{"compound": "quartz (silicon(IV) oxide)", "space_group": "P3_221, no. 154", "method": "r2SCAN+D4", "calculated band gap [eV]": 6.6, "lab value": "band gap = 9.0 eV (quartz, approximate)"}
{"compound": "hexagonal trisodium antimonide", "space_group": "P6_3/mmc, no. 194", "method": "SCAN", "calculated band gap [eV]": 0.9, "lab value": "band gap = 1.1 eV (hexagonal, n-type photocathode)"}
{"compound": "trigonal Ge3SSeTe", "space_group": "P3m1, no. 156", "system": "(11-20) surface plane, 7.9 Å slab", "method": "HSE06", "remark": "doubtful: the cells may differ in a second way, such as a distortion that only some of them made, so their differences needn't come from the stated change", "calculated band gap [eV]": 1.1}
{"compound": "tetragonal ordered Sc0.5In0.5N", "space_group": "P4/mmm, no. 123", "system": "(110) surface plane, 9.1 Å slab", "method": "HSEsol", "calculated band gap [eV]": 0.9}
{"compound": "rhombohedral ordered In0.5Ga1.5O3", "space_group": "R3, no. 146", "method": "GW (G0W0 from PBE)", "calculated band gap [eV]": 3.6, "lab value": "In0.5Ga1.5O3 (alloy): band gap = 4.55 eV (film)"}
{"compound": "orthorhombic magnesium silicon nitride", "space_group": "Pna2_1, no. 33", "system": "(100) surface plane, 13.2 Å slab", "method": "HSE06@PBE", "calculated band gap [eV]": 3.6, "lab value": "bulk MgSiN2 (Pna21): band gap = 5.6 eV (X-ray emission and absorption)"}
{"compound": "γ-TiCu", "method": "LDA", "calculated band gap [eV]": 0.0}
{"compound": "orthorhombic ordered Cd0.25Mg0.75O", "space_group": "Amm2, no. 38", "method": "RPBE+D3", "calculated band gap [eV]": 1.9}
{"compound": "RhCo", "space_group": "P63/mmc", "system": "(10-10) surface, 4.5 Å film", "method": "vdW-DF2", "calculated band gap [eV]": 0.0}
{"compound": "orthorhombic HfSiGe", "space_group": "F222, no. 22", "method": "PBE", "calculated band gap [eV]": 0.0}
{"compound": "GaBNSb", "space_group": "P3m1", "system": "(11-20) surface, 8.6 Å film", "method": "PBE", "calculated band gap [eV]": 0.0}
{"compound": "PtCoO2", "space_group": "R-3m", "system": "(11-20) surface, 7.0 Å film", "method": "r2SCAN+rVV10", "calculated band gap [eV]": 0.0, "lab value": "bulk PtCoO2 (delafossite 3R, R-3m): band gap = 0 eV (metallic, no gap)"}